Computed values

* MgFe$_2$O$_3$ in C2/m, under 1.5 GPa pressure: r²SCAN (remark: not the ground state) computed electronic band gap 0.48 eV
* B2 FeAl: HSE06 net spin moment 0.43 μB/atom
* CoNi$_2$Ga in P4/mmm, [001] axis strained uniaxially by -2%: r2SCAN+rVV10 net spin moment 0.54 μB/atom
* tetragonal C1 Mg1 Mn1 Ni2 in P4/mmm, no. 123: MVS (remark: not the ground state) net spin moment 0.46 μB/atom
* In$_4$O$_4$I$_3$Br in Cm: rVV10 lowest zone-center optical phonon frequency (negative if imaginary) -48.73 cm-1
* In$_4$BiSb$_3$ in P$\bar{4}$3m, +2.4% axial strain along [001] at fixed cross-section: GGA-PBEsol (remark: without LO-TO splitting) highest optical phonon frequency at Γ 161 cm-1
* K$_2$SrSiO$_4$ in I$\bar{4}$2m: SevenNet-l3i5 (machine-learned potential) (remark: without LO-TO splitting) highest optical phonon frequency at Γ 838 cm-1
* K$_6$O$_2$S in P$\bar{3}$1m, under 1.5 GPa pressure: PBEsol0 (remark: without LO-TO splitting) highest optical phonon frequency at Γ 332 cm-1
* Ru$_2$PtAl$_3$ in Cmmm: WC (remark: doubtful: it includes the strain energy of another functional's geometry) enthalpy of formation -0.86 eV atom⁻¹
* GeSi$_2$ in P$\bar{3}$m1, ε$_{biax}$ = -0.5% in the (0001) plane: GFN1-xTB (tight binding) computed direct band gap 0.808 eV
* KRb₂VO₄ in I4̄2m, at 2.5 GPa: HSE06 computed direct band gap 5.613 eV
* GeSi5N8 in F-43m, +1.6% uniaxial strain along [111]: r²SCAN lowest zone-center optical phonon frequency (negative if imaginary) 289.1 cm-1, average lattice thermal conductivity at 300 K 71.26 W/m·K, lattice thermal conductivity κ$_⊥$ (normal to c) at 300 K 71.31 W/m·K, lattice thermal conductivity in the c direction at 300 K 71.15 W/m·K, mean κ$_{lat}$ of the monoisotopic crystal at T = 300 K 75.59 W/m·K
* InAl$_2$PAs$_2$ in P3m1: AM05 computed electronic band gap 0.96 eV
* TiSe2 in Pbca: r²SCAN (remark: without LO-TO splitting) highest optical phonon frequency at Γ 295 cm-1
* MgCd$_4$Se$_5$ in I$\bar{4}$, in the MgCd$_4$S$_5$ lattice: r2SCAN+D4 computed direct band gap 1.852 eV
* Rb$_2$ZrF$_6$ in Fm$\bar{3}$m: GGA-PBEsol enthalpy of formation -3.38 eV atom⁻¹
* Cs$_2$SiAs$_2$ in Ibam: GGA-PBEsol frequency of the highest optical mode at Γ in the computed cell 400.8 cm-1
* ferroelectric LiTaO$_3$, under 10 GPa pressure: r2SCANh computed electronic band gap 5.42 eV [experiment: LiTaO3 (R3c) at ambient pressure: band gap = 4.53 eV (powder, diffuse reflectance)]
* LaAuGa6 in P4/mmm, -2% biaxial strain in the (100) plane: r²SCAN density of states within about 0.2 eV of the Fermi energy 0.236 states/eV per atom, mean biaxial stress (tension positive) -2.945 GPa
* Pt2RhCu3 in P4/mmm: MACE-MPA-0 (machine-learned potential) C44 94.26 GPa, ν$_H$ 0.339, speed of sound (longitudinal, polycrystalline) 4.258 km/s, polycrystalline shear wave velocity 2.104 km/s, Debye temperature Θ$_D$ from the average sound velocity 294.0 K
* GeSb$_2$Te$_4$ in R3m, [11$\bar{2}$0] axis strained uniaxially by +2%: rVV10 lattice constant a 4.325 angstrom, lattice constant c 42.94 angstrom, D$_{calc}$ 5.848 g/cc, average nearest-neighbor distance 3.017 angstrom, smallest first-neighbour distance of tellurium 2.868 angstrom, longest Te–X distance (X = first-shell neighbor) 3.369 angstrom [experiment: unstrained GeSb2Te4 (stable, layered, R-3m): density = 6.467 g/cm³ (calculated from lattice parameters)]
* CdSnGeZnO$_4$ in Pm, [010]–[001] shear strain: +3%: PBE0+SOC computed direct band gap 2.817 eV, strain-induced change in total energy 0.720 meV atom⁻¹, shearing stress 0.522 GPa
* Hf2PtS4Se2 in P3m1: HSE06+D3(BJ) computed electronic band gap 1.16 eV
* Ba$_2$SnPbO$_6$ in C2/m: HSE06 computed electronic band gap 1.40 eV
* Ta$_2$NbPd$_6$Al$_3$ in Cmmm: PET-OMAD-S (machine-learned potential) enthalpy of formation -0.61 eV atom⁻¹
* CuInAl$_3$GaO$_8$ in R3m: GGA-PBEsol VRH shear modulus G 55.70 GPa, E$_{VRH}$ 151.8 GPa, frequency of the highest optical mode at Γ in the computed cell 749.9 cm-1, energy relative to the composition-weighted average of CuInAl$_4$O$_8$ and CuInGa$_4$O$_8$ in their F$\bar{4}$3m forms 3.010 meV atom⁻¹, ν$_H$ 0.362, speed of sound (longitudinal, polycrystalline) 6.955 km/s
* CoNiSn$_4$ in P4/mmm: r²SCAN computed electronic band gap 0.00 eV
* In$_3$BP$_3$Sb in Amm2: r²SCAN lowest zone-center optical phonon frequency (negative if imaginary) 54.52 cm-1
* RbTlCu$_2$I$_4$ in I222: r²SCAN conduction-band effective mass 3.08 m0
* Al$_3$SbTe$_2$ in Immm: PET-OMAD-S (machine-learned potential) cell volume per atom 23.6 Å3/atom
* AgIn4AlTe8 in P-42m: PET-OMAD-S (machine-learned potential) cell volume per atom 33.5 Å3/atom
* Y$_2$Ni$_2$GeSi in P$\bar{6}$m2, in the La$_2$Ni$_2$GeSi lattice: GGA-PBEsol density of states within about 0.2 eV of the Fermi energy 0.932 states/eV per atom